- VTaS5 in I4mm, at 1 GPa: PET-OMAD-S (machine-learned potential) volume 30.2 Å³/atom
- Ni2PtTeO6 in R3, -0.8% uniaxial strain along [11-20]: GGA-PBE mean transverse normal strain 0.332 %
- Cr5Te8 in C2/m, +2% biaxial strain in the (001) plane: MACE-MPA-0 (machine-learned potential) (remark: doubtful: it relaxed to a cell whose proportions differ from the given one's by over 8%) energy difference ΔE with respect to the unstrained lattice 4.753 meV/atom, average in-plane normal stress (+ tensile, − compressive) 1.425 GPa
- nickeline (NiAs) in P63/mmc, -3% biaxial strain in the (0001) plane: GGA-PBEsol lattice strain Δd/d_0 of the (0001) planes 3.249 %
- Nb2Ti3C2N3 in Imm2: MACE-MPA-0 (machine-learned potential) (remark: without LO-TO splitting) highest Γ-point phonon frequency 624 1/cm
- Ag2CaO2 in I4_1/amd: r²SCAN (remark: without LO-TO splitting) highest Γ-point phonon frequency 559 1/cm
- Sn3Hf3N8 in Imm2: HSE06@PBE calculated direct gap E_g,dir 2.248 eV
- InCu2ScO4 in P-3m1: DFT-LDA electron effective mass m* 0.49 m₀
- AlTlZnO4 in R3m: SevenNet-l3i5+D3(BJ) (machine-learned potential) modulus of rigidity (Hill average) 44.16 GPa, Hill-averaged Young's modulus 120.7 GPa, elastic stiffness constant C11 202.9 GPa, elastic stiffness constant C12 120.7 GPa, elastic stiffness constant C13 116.9 GPa, elastic stiffness constant C33 245.0 GPa
- MgK2H4 in I4/mmm, +2.4% biaxial strain in the (001) plane: PBE0@PBE calculated band-gap energy 5.19 eV
- PdAu4Ag in P-6m2, at 3 GPa: r²SCAN (remark: doubtful) D(E) averaged from about 0.2 eV below to about 0.2 eV above E_F 0.307 states/eV per atom
- Ni3PtGe2Si2 in Pm, +4.5% biaxial strain in the (001) plane: GGA-PBEsol distance from silicon to the furthest atom in its first coordination sphere 2.873 angstrom, lattice strain Δd/d_0 of the (001) planes -4.909 %
- SnSiO4 in R-3m, at 4 GPa: GGA-PBEsol electron effective mass m* 0.57 m₀
- ZnCuSe2 in R3m: PET-OMat-S (machine-learned potential) volume 22.1 Å³/atom
- wurtzite HgS in P63mc, started as wurtzite: r²SCAN+D3(BJ) E_form -0.23 eV/atom; vs measured: HgS (phase not stated): formation enthalpy = -58.2 kJ/mol (298 K)
- NiCdO2 in R-3m: GGA-PBEsol E_form -0.78 eV/atom
- double perovskite BiCuCs2Cl6, at 2 GPa: PBE+D3 electron effective mass m* 0.38 m₀
- Zr3SiO8 in P-43m: r²SCAN electron effective mass m* 3.12 m₀
- Sn2CGe in R3m, +1% uniaxial strain along [1-100]: DFT-LDA volume 21.9 Å³/atom
- TiZr2Pb3O9 in Amm2, -1.5% biaxial strain in the (100) plane: MACE-MPA-0 (machine-learned potential) volume 14.3 Å³/atom
- InS in Pnnm, +3.6% biaxial strain in the (100) plane, other dimensions held: GGA-PBE softest optical mode frequency at q = 0 (negative if unstable) 43.51 1/cm
- TiBaTe2H2 in Pmm2: GGA-PBEsol calculated band-gap energy 0.26 eV
- LiZnVO4 in P4122: PBE+U cell length a 5.968 angstrom, cell parameter along the c axis 8.260 angstrom
- InScSe3 in P63/mmc: DFT-LDA (remark: doubtful: the gap is so narrow that the bands may be crossed or inverted) calculated direct gap E_g,dir 0.112 eV
- Cd4S2SeTe in Pm: Stillinger-Weber (force field) softest optical mode frequency at q = 0 (negative if unstable) 69.61 1/cm
- YIr in Pm-3m, on the lattice of LuIr: BLYP elastic stiffness constant C44 58.14 GPa
- Sb2S3, sheet, +2% biaxial strain in its plane: BLYP+D3 ionisation energy 5.82 eV
- MgTiO3 in P4mm: vdW-DF-C09 (remark: doubtful) hole effective mass (harmonic mean over directions) 1.323 m₀
- SiC in Cm: PET-OMat-S (machine-learned potential) volume 10.7 Å³/atom; vs measured: SiC (51-layer polytype, R3m): volume = 10.34 Å³/atom (diffraction)
- TiZr2HfO8 in P-4m2: SevenNet-0 (machine-learned potential) volume 11.2 Å³/atom
- NbTi2N3 in P-3m1, +2.4% biaxial strain in the (0001) plane: PET-OMat-S (machine-learned potential) energy difference ΔE with respect to the unstrained lattice 12.16 meV/atom, average in-plane normal stress (+ tensile, − compressive) 8.045 GPa
- Nb7TaC4N4 in C2, +1.6% biaxial strain in the (001) plane: MACE-MPA-0 (machine-learned potential) energy difference ΔE with respect to the unstrained lattice 6.211 meV/atom, average in-plane normal stress (+ tensile, − compressive) 5.295 GPa